First-principles data

rhombohedral GST124 (GeSb2Te4) in R-3m, #166, +1% biaxial strain in the (10-10) plane by PBE => mean atomic volume 31.1 A^3/atom
tetragonal HfZr2TaO8 in P-4m2, #115, -2% biaxial strain in the (100) plane by PET-OMAD-S (machine-learned potential) => mean atomic volume 10.5 A^3/atom
rhombohedral Hf2CO in R-3m, #166 by PBEsol => mean atomic volume 11.9 A^3/atom
trigonal barium antimonate (BaSb2O6) in P-31m, #162, +2.4% biaxial strain in the (0001) plane by PBE => mean atomic volume 16.8 A^3/atom; vs measured: unstrained BaSb2O6 (P-31m): volume = 15.59 Å³/atom (294 K, diffraction)
InTaC2 in P63mc by PBEsol => mean atomic volume 15.1 A^3/atom
rhombohedral Ca2Au3Sb3O8 in R32, #155 by SevenNet-l3i5 (machine-learned potential) => mean atomic volume 15.2 A^3/atom
orthorhombic magnesium germanium nitride by LAK => mean atomic volume 12.0 A^3/atom
orthorhombic In3P2Sb in Imm2, #44 by MACE-MPA-0 (machine-learned potential) => mean atomic volume 29.3 A^3/atom
orthorhombic IrNiGeSi in Pmn21, #31 by SevenNet-l3i5 (machine-learned potential) => mean atomic volume 14.2 A^3/atom
WAg in Pm-3m by LAK => mean atomic volume 17.0 A^3/atom
cubic calcium sulfate (CaSO4) in F-43m, #216, -2% uniaxial strain along [111] by PBE => mean atomic volume 25.7 A^3/atom; vs measured: unstrained CaSO4 (Cmcm): volume = 12.76 Å³/atom (diffraction)
orthorhombic tin monoxide (SnO) in Cmce, #64 by rVV10 => mean atomic volume 18.8 A^3/atom; vs measured: SnO (P4/nmm): volume = 18.13 Å³/atom (296 K, diffraction)